First-principles data

According to WC, the (110) surface of WMo6 in C2/m (8.7 Å film) (remark: doubtful: it includes the strain energy of another functional's geometry) has a surface energy σ of 3.33 J/m^2.

According to MACE-MPA-0 (machine-learned potential), Ni3Ga2Sb2 in C2/m has a bulk modulus of 73 GPa.

According to vdW-DF-cx, cadmium on the aluminum site (site 7 of 7) in WAl4 in P1 (1/24 substitution) has a density of states within about 0.4 eV of the Fermi energy of 0.323 states/eV per atom.

According to GGA-PBE, the (001) surface of copper (Cu) in Fm-3m (t_film = 5.5 Å) has a density of states within about 0.2 eV of the Fermi energy of 0.328 states/eV per atom.

At the GGA-PBE level, the (010) surface of Pt2GeSi in P21/m (5.5 Å film) shows an electron work function of 4.75 eV.

At the HSEsol level, the BiCuSeO(100) surface in P4/nmm (t_film = 7.9 Å) shows a calculated energy gap of 1.18 eV. Experiment gives bulk BiCuSeO (tetragonal ZrSiCuAs-type, P4/nmm) a band gap of 0.84 eV (powder, UV-Vis-NIR diffuse reflectance).

According to GGA-PBE, a neutral oxygen-site vacancy (4-fold site) in pyrochlore cadmium pyrotantalate (44-site supercell, all Δμ = 0 relative to the elemental phases) has a formation energy E_f of 3.52 eV.

At the GGA-PBEsol level, a (001)-cut slab of silicon dioxide (SiO2) (with a thickness of about 9 Å) shows an electron affinity of 4.47 eV.